PBEsol gives As4CsN3O6 [P6/mmm] (under +3.6% shear between [1-100] and [11-20]) a strain energy per atom of 2.613 meV/atom and a shearing stress of 1.319 GPa.

PBEsol+DMFT gives AgNi2S4 [P2/m] a highest long-lived on-site d-electron moment in the paramagnetic (PM) phase of 0.089 μ_B, a largest instantaneous d-shell magnetic moment of 1.117 μ_B and a QP mass enhancement of 1.119.

PBEsol+DMFT predicts that AlCr3 [Pm-3n] has a theoretical bandgap energy of 0.0 eV.

GFN1-xTB (tight binding) predicts that hcp copper has a V/N of 14 Å³/atom. In the lab, Cu (Fm-3m) shows a volume of 11.58 Å³/atom (diffraction).

PET-OMat-S (machine-learned potential) predicts that As2B5Ga2Sb5 [R3m] has a V/N of 20 Å³/atom.

r2SCAN+rVV10 gives C19Cr2Fe3O19Sb2 [P-1] a V/N of 15 Å³/atom. When it is measured, the volume is 16.67 Å³/atom (293 K, diffraction).

HISS+SOC gives PtRhNiAl3 [P4mm] (+2.4% uniaxial strain along [110]) a N(E) within ~0.2 eV of EF of 0.237 states/eV per atom, a strain energy per atom of 5.612 meV/atom and a σ_uniaxial (tensile > 0) of 5.513 GPa.

PBEsol predicts that GeInP [P3m1] (-1.5% equibiaxial strain in (0001)) (remark: doubtful: the gap is so narrow that the bands may be crossed or inverted) has a theoretical direct band gap of 0.107 eV.

PBEsol+D3(BJ) predicts that Bi2MgO4 [C2/m] (remark: doubtful) has an effective mass of electrons of 0.61 m₀.

MACE-MPA-0 (machine-learned potential) gives ordered Sc2Si0.5Ge0.5Se [P2/m] a lowest optical phonon frequency at Γ (imaginary shown as negative) of 98.22 cm^-1.

PBEsol+D3 predicts that As3Ga4InN2 [R3m] (under uniaxial strain of +2.4% in the [11-20] direction) has a theoretical bandgap energy of 0.0 eV.

PBEsol predicts that Ni4CuAl3 [Pmmm] (remark: doubtful: it relaxed to a cell whose proportions differ from the given one's by over 8%) has an incompressibility of 179 GPa.

PBEsol gives AuS3SnY [Cmcm] (+1.5% equibiaxial strain in (001)) (remark: doubtful) an effective mass of electrons of 0.41 m₀.

r²SCAN predicts that Sr10N4SeS3 [P1] has a ΔEf of -1.4 eV per atom.

PBEsol gives HfNi4S4 [I-42m] (+1% equibiaxial strain in (110)) a N(E) within ~0.2 eV of EF of 0.826 states/eV per atom, a strain energy per atom of 1.454 meV/atom and an average in-plane stress (tensile positive) of 1.426 GPa.

r²SCAN gives Ag3C6CdKN6 [P312] (+1.5% equibiaxial strain in (0001)) a relative change in the (0001) interplanar spacing of -0.895 %.